Calculated properties

LDA predicts that the (110) surface of Fe2CoNi (P4/mmm) (8.1 Å film) has a surface formation energy of 2.42 J m-2.
PET-OMAD-S (machine-learned potential) gives Mo3WSi8 (Immm) a lowest zone-centre optic mode frequency (negative when imaginary) of 179.4 cm^-1.
PBE gives a neutral H vacancy (V_H) in HInO2 (#31) (32-atom simulation cell, with respect to the elemental phases) a formation energy of 2.79 eV.
PBE gives substitutional Hf on the Sc site (Hf_Sc) in yttrium scandium tantalum oxide YScTa2O8 (#3) (1 in every 4 substituted) a substitution energy E_sub of 1.74 eV.
LDA predicts that a neutral As-on-Ga antisite defect (As_Ga) (next to 1 As and 3 Sb) in Al3Ga3AsSb5 (#1) (24 atoms/cell) has a mean outward relaxation of the nearest neighbours around the defect of 0.119 Å and a largest displacement magnitude among host-lattice atoms of 0.146 Å.
PBEsol gives HZO (#47) a mean electronic dielectric constant ε_∞ of 4.936 and an orientationally averaged refractive index in the long-wavelength limit of 2.222.
PBEsol predicts that substitutional Zr on the Ta site (Zr_Ta) (6-fold site) in tantalum niobium nitride Ta2NbN3 (#190) (1 in every 12 substituted) has a unit cell dimension a of 5.195 Å, a c lattice constant of 5.809 Å, an average nearest-neighbor distance at the 6-coordinate dopant site of 2.211 Å and a per-atom volume change ΔV/V_0 of 0.727 %.
PBEsol gives a (11-20)-oriented GaInPSb surface (#160) (8.6 Å thick film) an electron affinity (EA) of 3.83 eV.
PBE gives HfSi3O8 (C2) a theoretical largest E_g near the Fermi energy of 5.181 eV and a theoretical energy gap between occupied and unoccupied states of 5.181 eV.
When WS2 (R3m) is measured, the ionisation energy is 5.74 eV (film, 1 layer). LDA predicts that a nanosheet of tungstenite (tungsten disulphide) (#194) (2-layer slab) has an ionization energy of 5.50 eV.
LDA gives NbMoSe3Te (P3m1) a mean density of states in a window of roughly ±0.4 eV centred on E_F of 0.482 states/eV per atom.
PET-MAD-S 1.6 (machine-learned potential) gives a neutral C vacancy in LiC6 (P6/mmm) (under -3% of biaxial strain in the (0001) plane, 42-atom cell, C-rich) a formation energy of 4.69 eV.
r²SCAN gives a neutral B interstitial in MgPt2In3 (R3m) (24-atom cell, from the pure elements) (remark: doubtful: it includes the strain energy of another functional's geometry) a formation energy of 2.14 eV.
LDA gives substitutional Sn on the Al site (Sn_Al) (site 5 of 8) in Al8Se5S3 (#156) (1 in every 24 substituted) (remark: doubtful) a M_tot per cell of 0.356 Bohr magnetons and a largest on-site spin moment of 0.066 Bohr magnetons.
PBEsol predicts that a neutral As vacancy in Al5P4As (I-4) (40-atom cell) has a M_tot per cell of 1 Bohr magnetons and a largest on-site spin moment of 0.043 Bohr magnetons.
LDA gives substitutional P on the O site (P_O) in aluminum oxide chloride (#59) (1 in every 8 substituted) a theoretical largest E_g near the Fermi energy of 3.154 eV and a theoretical energy gap between occupied and unoccupied states of 0.000 eV.
Experimentally, Sb2SeTe2 (R-3m) has a volume of 30.32 Å³/atom (302 K, diffraction). r2SCAN+D3(BJ) predicts that Sb2SeTe2 (#160) has an atomic volume of 30.6 A^3/atom.
PBEsol gives the vanadium tungsten cobalt silicide VWCo2Si2 (#26) a unit cell dimension a of 3.531 Å, a unit cell dimension b of 6.814 Å, a c lattice constant of 5.972 Å, a calculated density of 9.450 g/cm^3, a mean nearest-neighbour distance of 2.319 Å and a shortest interatomic distance d_min of 2.209 Å.
optB88-vdW gives a sheet of HfVS4 (P2/m) (1 layer) (remark: doubtful: it includes the strain energy of another functional's geometry) an E_f of -1.27 eV/atom.
HSE06@PBE predicts that a nanosheet of Hf4Se3S5 (#8) (3-layer slab) has an electron affinity (EA) of 4.81 eV.
Measurements on undoped Cu3TaSe4 (P-43m) find a band gap of 2.43 eV (powder, optical absorption). PBE gives a neutral Se vacancy (V_Se) in sulvanite-type copper tantalum selenide (32 atoms/cell) a theoretical largest E_g near the Fermi energy of 1.324 eV and a theoretical energy gap between occupied and unoccupied states of 1.324 eV.
LDA gives a neutral Sb vacancy (V_Sb) (site 2 of 7) in Zr4GeSb7 (#6) (24 atoms/cell) a mean density of states in a window of roughly ±0.4 eV centred on E_F of 0.390 states/eV per atom.
PET-MAD-S 1.6 (machine-learned potential) predicts that Li4Br3Cl (Pm-3m) has a Debye temperature Θ_D from the average sound velocity of 299.9 K.
PET-OMat-S (machine-learned potential) gives tetragonal Ba-122 an E_f of -0.53 eV/atom.